crystal, space group, case, method, volume [Å³ per atom], lab value
tetragonal Li2CaOsN4 (lithium calcium osmium nitride), "I-42m, #121", -, DFT (PBE), 12.6, -
cubic Eu3Pb intermetallic, "Pm-3m, #221", -, DFT (r2SCAN), 33.0, -
cubic Ru2AlSi (ruthenium aluminum silicide), "Fm-3m, #225", -, DFT (PBE), 12.9, -
triclinic F11O2P3, "P1, #1", spin polarisation off, r²SCAN+D4, 14.0, -
rhombohedral Ba2LuBiO6 (barium lutetium bismuth oxide), "R-3, #148", -, r²SCANh, 15.4, -
InOF, F-43m, -, DFT (r2SCAN), 11.7, InOF (Fddd): volume 12.48 Å³/atom (diffraction)
cubic Cs2Tl intermetallic, "Fm-3m, #225", -, DFT (PBE), 73.8, -
monoclinic Li5PrO4 (lithium praseodymium oxide), "C2/m, #12", -, DFT (r2SCAN), 10.6, -